DFT results

| formula | space group | case | method | V/N [Å3/atom] | experiment |
|---|---|---|---|---|---|
| Cs2SrV4O12 | #123 | uniaxial strain ε = -1.5% along [001] | MACE-MPA-0+D3(BJ) (machine-learned potential) | 19.1 | unstrained Cs2SrV4O12 (P4/mmm): volume 18.40 Å³/atom (diffraction) |